AgRhF4 [#65] was studied in HSE06 hybrid DFT, where its calculated band-gap energy equals 2.75 eV.

LiScU2O8 [#12] was studied in HSE06 hybrid DFT, where its calculated band-gap energy equals 3.59 eV.

CsI3 [Pnma] was studied in DFT (PBE), where its calculated band-gap energy equals 1.89 eV. When it is measured, the band gap is 1.79 eV (single crystal).

Within GW (G0W0 from r²SCAN), RbK3S2 [#115] is found to have a calculated band-gap energy of 4.09 eV.

Ti3AlO [Pm-3m] was studied in r2SCAN meta-GGA, where its calculated band-gap energy equals 0.00 eV.

Within HSE06 hybrid DFT, RuAs2Te [#2] is found to have a calculated band-gap energy of 0.50 eV.

KAuTe [#194] was studied in HSE06+D3, where its calculated band-gap energy equals 0.14 eV.

Within HSE06+D3, BiCuS2 [P21/m] is found to have a calculated band-gap energy of 0.81 eV. In experiments on BiCuS2 (Pnma), the band gap is 1.65 eV.

Within DFT (PBE), BaZnSb2 [I4/mmm] is found to have a calculated band-gap energy of 0.00 eV.

Within r2SCAN meta-GGA, double perovskite Pr2MgIrO6 (remark: 4f levels left out) is found to have a calculated band-gap energy of 0.13 eV.

Within HSE06 hybrid DFT, CsBa2F5 [Imm2] is found to have a calculated band-gap energy of 7.45 eV.

Within r²SCAN+rVV10, TaNbO3F4 [#4] is found to have a calculated band-gap energy of 3.37 eV.

BeCN2 [#160] was studied in HSE06+D3, where its calculated band-gap energy equals 4.27 eV.

Within r²SCAN+rVV10, AlSbSe2S [#62] is found to have a calculated band-gap energy of 1.63 eV.

lutetium oxyfluoride [#164] (no spin) was studied in HSE06+D3, where its calculated band-gap energy equals 6.51 eV.

Th2SeS3 [#11] was studied in HSE06 hybrid DFT, where its calculated band-gap energy equals 1.27 eV.

Within HSE06 hybrid DFT, Cs2TlAsBr6 [#225] is found to have a calculated band-gap energy of 1.52 eV.

KLa2Cl5 [#140] was studied in HSE06+D3, where its calculated band-gap energy equals 0.76 eV.

Within HSE06 hybrid DFT, baddeleyite-type niobium oxynitride is found to have a calculated band-gap energy of 2.74 eV. In the lab, NbON (P21/c) shows a band gap of 2.1 eV (film).

Within r2SCAN meta-GGA, Ni2BeP [Fm-3m] is found to have a calculated band-gap energy of 0.00 eV.

Within DFT (PBE), Li2HfF6 [P-31m] is found to have a calculated band-gap energy of 7.52 eV.

Ca4Ru2P [#5] was studied in r2SCAN meta-GGA, where its calculated band-gap energy equals 0.00 eV.

potassium tetrachloropalladate [#123] was studied in HSE06 hybrid DFT, where its calculated band-gap energy equals 3.15 eV. As measured, it has an optical gap of 1.83 eV (single crystal, 8 K, optical absorption).

Within optB86b-vdW, rhodium oxyhydroxide [#31] is found to have a calculated band-gap energy of 1.01 eV.